Calculated properties

orthorhombic ordered CdS₀.₅Te₀.₅ in Pmn2₁ by DFT-HSE06 → theoretical E_gap 1.20 eV
Cu2HgSnSe3Te in Cm, -1.5% biaxial strain in the (010) plane, other dimensions held by DFT (LDA) → theoretical E_gap 0.00 eV
tetragonal Al2 Cu2 Ir1 Pt1 Zr2 in P4̄m2 by DFT-r2SCAN → unit-cell parameter a 4.470 Å, c 6.293 Å, D_calc 9.915 g/cm3, average nearest-neighbor distance ⟨dNN⟩ 2.725 Å
rhombohedral Cd1 Mg2 Se5 Zn2 in R3m, +1.5% equibiaxial strain in (0001) by GW (G0W0 from r²SCAN) → theoretical E_gap 2.43 eV
monoclinic Be1 Hg2 Mg1 S6 Zn2 in Cm by SevenNet-0 (machine-learned potential) → formation enthalpy -0.67 eV/atom
NaSbSe3 in C2/m by DFT-PBEsol → me* 0.10 m_e
tetragonal Ag2 Pd3 Zn1 in P4/mmm by DFT-PBEsol → compression modulus 158 GPa
ScBa2TaO6 in Amm2 by DFT-r2SCAN → D_calc 7.040 g/cm3, average nearest-neighbor distance ⟨dNN⟩ 2.149 Å, unit-cell parameter a 8.306 Å, b lattice parameter 5.817 Å, c 5.825 Å, mean distance d_avg of the 3 nearest atoms from the Ba site 2.799 Å
hexagonal Cu2 Mo1 in P6/mmm by DFT (LDA) (remark: without LO-TO splitting) → highest phonon wavenumber at q = 0 (without LO–TO splitting) 264 cm⁻¹
rhombohedral Ba1 La2 Ru1 in R3m by DFT-HSE06 → frequency of the lowest Γ-point optical mode (negative values denote imaginary frequencies) 13.34 cm⁻¹
hexagonal ordered Ba₀.₇₅Sr₀.₂₅ in P6̄m2 by DFT-PBEsol → frequency of the lowest Γ-point optical mode (negative values denote imaginary frequencies) 23.45 cm⁻¹
monoclinic Ag1 Al1 Mn1 Te3 in Cm by PBEsol+U (remark: not the ground state) → cell volume per atom 30.7 Å3/atom
cubic As1 Hg1 Li1 Mg1 in F4̄3m by PET-OMat-S (machine-learned potential) → frequency of the lowest Γ-point optical mode (negative values denote imaginary frequencies) 67.37 cm⁻¹
trigonal Cd1 S4 Se2 Zn5 in P3m1, +6.75% shear deformation between [0001] and [112̄0] by PET-MAD-S 1.6 (machine-learned potential) → E(ε) − E(0) 7.079 meV/atom, shear component of the stress tensor 1.558 GPa
MoTa2W3 in P4/mmm by DFT-HSE06 → theoretical E_gap 0.00 eV
CaCdPH in P63mc by PBEsol+D3(BJ)-ATM → hole eff. mass (directional harmonic avg.) 0.570 m_e, arithmetic mean of the Voigt and Reuss shear moduli 41.34 GPa, E_Hill 101.3 GPa, second-order elastic constant C11 124.9 GPa, second-order elastic constant C12 40.50 GPa
cubic Cd1 O4 Sc2 in Fd3̄m by DFT-PBEsol → formation enthalpy -2.91 eV/atom
tetragonal Hf1 W3 in P4/mmm by DFT-r2SCAN → resistivity–mean free path product in the basal plane 6.350 10⁻¹⁶ Ω m², out-of-plane (c-axis) ρλ product 7.195 10⁻¹⁶ Ω m²
tetragonal Br1 Cd1 Cl1 O2 Sr2 in I4mm by r²SCAN+D3(BJ) → total (electronic + ionic) dielectric constant 17.0
rhombohedral Ni1 Ru3 Y2 in R3̄m by DFT (LDA) → mean density of states in a window of roughly ±0.2 eV centred on EF 0.688 states/eV per atom
orthorhombic Mn6 Mo2 W1 in Fmmm by DFT (LDA) (remark: doubtful) → net magnetization 1.07 μB per atom
orthorhombic ordered Mg₀.₇₅Zn₀.₂₅O in Cmmm, +1.2% equibiaxial strain in (001) by WC → theoretical E_gap 3.25 eV
orthorhombic ordered InP₀.₂₅As₀.₇₅ in Amm2 by DFT (LDA) → cell volume per atom 26.9 Å3/atom
cubic Al3 Au4 Sn1 in Im3̄m by PET-OMat-S (machine-learned potential) → formation enthalpy -0.12 eV/atom
NaInS2 in P3m1 by DFT-r2SCAN → cell volume per atom 23.2 Å3/atom [measured: NaInS2 (R-3m): volume = 20.76 Å³/atom (diffraction)]
Rh3PdGa2 in P2/m by DFT-PBEsol → θD from the mean sound velocity 380.8 K
tetragonal Au3 Li1 Y4 in P4/mmm by PET-OMat-S (machine-learned potential) → frequency of the lowest Γ-point optical mode (negative values denote imaginary frequencies) 34.82 cm⁻¹
rhombohedral Cu3 Nb1 Se3 Te1 in R3m by DFT-r2SCAN → unit-cell parameter a 8.188 Å, c 9.766 Å, D_calc 5.693 g/cm3, average nearest-neighbor distance ⟨dNN⟩ 2.464 Å
Si in Ia-3, +1% biaxial strain in the (110) plane by DFT-PBEsol (remark: without LO-TO splitting) → highest phonon wavenumber at q = 0 (without LO–TO splitting) 447 cm⁻¹ [measured: unstrained Si (Fd-3m): highest zone-centre phonon = 520 cm⁻¹ (Raman scattering)]
L10 VPt by DFT (LDA) → mean density of states in a window of roughly ±0.2 eV centred on EF 0.718 states/eV per atom, mean Fermi speed 4.475 10⁵ m/s
cubic Cu1 Mg1 Pd2 in Fm3̄m by DFT-HSE06 → mean density of states in a window of roughly ±0.2 eV centred on EF 0.130 states/eV per atom, arithmetic mean of the Voigt and Reuss shear moduli 57.39 GPa, E_Hill 149.0 GPa, second-order elastic constant C11 167.2 GPa, second-order elastic constant C12 101.3 GPa, second-order elastic constant C44 83.19 GPa
tetragonal tripotassium vanadate in I4̄2m by DFT-r2SCAN → frequency of the lowest Γ-point optical mode (negative values denote imaginary frequencies) 57.40 cm⁻¹, mean clamped-ion dielectric constant 2.480, n∞ (orientational average) 1.575, optical birefringence (extraordinary minus ordinary) 0.000